Calculated properties

TiO2(B) (space group C2/m), +0.75% biaxial strain in the (100) plane by DFT-PBE → calculated electronic band gap 2.71 eV; vs measured: TiO2 (TiO2 (B), C2/m): band gap 3.0 eV (n-type)
hexagonal MoSbBr (space group P-6m2) by r2SCAN+rVV10 → calculated electronic band gap 0.00 eV
tetragonal strontium hafnium tin oxide Sr2HfSnO6 (space group P4/mmm) by DFT-PBE → average volume per atom 14.0 Å^3/atom
Ta3S2 (space group Aem2), -1.5% biaxial strain in the (100) plane by CHGNet 0.3.0 (machine-learned potential) → average volume per atom 18.2 Å^3/atom; vs measured: unstrained Ta3S2 (Aem2): volume 18.05 Å³/atom (diffraction)
rhombohedral ordered In0.25Ga0.75P (space group R3m), under biaxial strain of -1.5% in the (0001) plane by DFT-HSE06 → calculated electronic band gap 1.87 eV
monoclinic ordered MoSe0.75Te1.25 (space group Pm), under biaxial strain of -3% in the (001) plane by rev-vdW-DF2 (remark: doubtful) → electron band mass 0.44 m0
tetragonal intermetallic PtNi3Al4 (space group P4/mmm) by SevenNet-0 (machine-learned potential) → average volume per atom 12.7 Å^3/atom
zinc-blende ZnS by DFT-r2SCAN → relative energy E_rel vs. the P63mc (form 1) polymorph -1.32 meV per atom
hexagonal molybdenum carbide MoC (space group P63/mmc) by DFT-PBE → average volume per atom 10.5 Å^3/atom
rhombohedral manganese nickel gold antimonide Mn2NiAuSb2 (space group R3m) by DFT-PBE → net spin moment 1.49 μB/atom
trigonal indium gallium antimonide InGa2Sb3 (space group P3m1) by PET-OMAD-S (machine-learned potential) (remark: without LO-TO splitting) → highest optical phonon frequency at Γ 207 cm^-1
cubic K2AuSbCl6 (space group Fm-3m) by DFT-r2SCAN → calculated min. direct gap 1.652 eV
orthorhombic Ti3HfCN3 (space group Amm2) by vdW-DF-C09 → near-Fermi-level density of states (DOS, window half-width ≈ 0.2 eV) 0.359 states/eV per atom
orthorhombic Pb2Sn2S2TeSe (space group Pmm2), (001) biaxial strain, ε_∥ = +3%, ε_⊥ = 0 by DFT-r2SCAN (remark: doubtful: the gap is so narrow that the bands may be crossed or inverted) → calculated electronic band gap 0.12 eV
η-Hf3N2, uniaxial strain ∥ [0001]: +2% by RPBE → average volume per atom 14.5 Å^3/atom
trigonal lanthanum yttrium scandium oxide La2YScO6 (space group P3m1) by SevenNet-l3i5 (machine-learned potential) → C11 151.3 GPa, C12 170.2 GPa, C13 91.71 GPa, C33 134.1 GPa, C44 49.03 GPa
TiSnS4 (space group Imma), +1.5% biaxial strain in the (100) plane by PET-OMAD-S (machine-learned potential) → ΔE vs. the undeformed cell 2.600 meV per atom, ⟨σ_∥⟩ (tension positive) 1.290 GPa
orthorhombic barium lead zirconium oxide BaPbZr2O6 (space group Pmm2), uniaxial strain ∥ [010]: -0.5% by HSE06@PBE → calculated min. direct gap 5.093 eV
orthorhombic cadmium telluride CdTe5 (space group Pmna) by PBE+D3(BJ) → average volume per atom 30.8 Å^3/atom
cubic intermetallic MoCo2 (space group Fd-3m), uniaxial strain ∥ [001]: +0.75% by DFT (LDA) (remark: doubtful) → average volume per atom 11.3 Å^3/atom
orthorhombic lead silicide Pb3Si5 (space group Amm2) by DFT-PBE (remark: doubtful: it includes the strain energy of another functional's geometry) → formation enthalpy 0.35 eV/atom
ScTlSe2 (space group R-3m) by DFT-PBEsol → crystallographic density D_x 6.764 g/cm3, mean NN distance 2.834 Å, unit-cell parameter a 3.901 Å, lattice parameter c 22.76 Å, avg. NN distance at the Sc site (6 neighbors) 2.708 Å; vs measured: a = 3.937, c = 23.194 Å (powder)
rhombohedral silver copper chromium fluoride Ag6CuCrF12 (space group R-3) by PBE+U → unit-cell parameter a 9.798 Å, lattice parameter c 11.28 Å
orthorhombic ordered Si0.5Sn0.5 (space group Fmmm), under biaxial strain of -3.6% in the (010) plane by AM05 → softest optical mode frequency at q = 0 (negative if unstable) 65.64 cm^-1
hexagonal tungsten rhenium selenide WReSe4 (space group P-6m2) by rev-vdW-DF2 → formation enthalpy -0.31 eV/atom
Mo6Ni6C (space group Fd-3m) by DFT-PBE → unit-cell parameter a 10.89 Å; vs measured: a = 10.893 Å (eta (filled Ti2Ni type))
cubic WO3 by DFT-PBE → total energy with respect to the P21/c structure 27.69 meV per atom
ordered SnS0.5Se0.5, 2D form by SevenNet-l3i5 (machine-learned potential) → softest optical mode frequency at q = 0 (negative if unstable) 42.47 cm^-1
rhombohedral ordered Sc0.75Ga0.25N (space group R-3m) by DFT-PBE → hole conductivity effective mass (directional harmonic mean) 0.682 m0, G_VRH 113.5 GPa, modulus of elasticity (Hill average) 286.2 GPa, C11 395.1 GPa, C12 119.6 GPa
TiS2 (space group P-3m1), +1.5% biaxial strain in the (0001) plane by GFN1-xTB (tight binding) (remark: doubtful: it relaxed to a cell whose proportions differ from the given one's by over 8%) → near-Fermi-level density of states (DOS, window half-width ≈ 0.2 eV) 0.416 states/eV per atom, mean Fermi speed 0.983 10⁵ m/s, ΔE vs. the undeformed cell 3.233 meV per atom, ⟨σ_∥⟩ (tension positive) 1.776 GPa
orthorhombic hafnium oxide HfO2 (space group Pnma) by DFT-PBE → crystallographic density D_x 5.587 g/cm3, mean NN distance 1.988 Å, unit-cell parameter a 6.457 Å, unit-cell edge length b 4.003 Å, lattice parameter c 9.682 Å, avg. NN distance at the Hf site (5 neighbors) 2.033 Å; vs measured: HfO2 (phase not stated): density 10.2 g/cm³
smithsonite (ZnCO3) (space group R-3c), external pressure of 5 GPa by MACE-MPA-0 (machine-learned potential) → average volume per atom 9.5 Å^3/atom; vs measured: ZnCO3 (R-3c) at ambient pressure: volume 9.39 Å³/atom (diffraction)